First-principles data

Formula  Space group  Case  Method  Remark  Calculated electronic band gap [eV]  measured
W3MoGe2Si6  C2/m  -  GGA-PBEsol  -  0.00  -
Y2GeSiO7  C2/m  -3% uniaxial strain along [100]  r²SCAN  -  5.08  -
Ba3Zr2TiO9  P4/mmm  +0.5% uniaxial strain along [110]  HSE06  -  3.24  -
BiRuO3  Pm-3m  -  GGA-PBE  -  0.00  -
ReVS4  P-6m2  -  WC  -  0.00  -
W3CrO12  Pmm2  keeping the W3MoO12 lattice  GGA-PBEsol  doubtful  0.00  -
SiGe7  Pmm2  -  r²SCAN  -  0.49  -
PdSe2  Pa-3  -  rVV10  -  0.00  PdSe2 (orthorhombic, Pbca): band gap 0.4 eV (polycrystal, thermal gap, p-type)
NiSnTa2O8  C2/m  -  LDA  -  0.99  -
LiNbO3-type lithium tantalate  -  -1.2% (11-20) biaxial strain  HSE06@PBE  -  5.79  unstrained LiTaO3 (R3c): band gap 4.8 eV
ordered Hf0.75Zr0.25O2  Amm2  -  HSE06@PBE  -  6.34  -
Sr2MgWO6  I4/m  -0.8% uniaxial strain along [001]  HSE06@PBE  -  4.84  unstrained Sr2MgWO6 (I4/m): band gap 3.6 eV (powder, diffuse reflectance)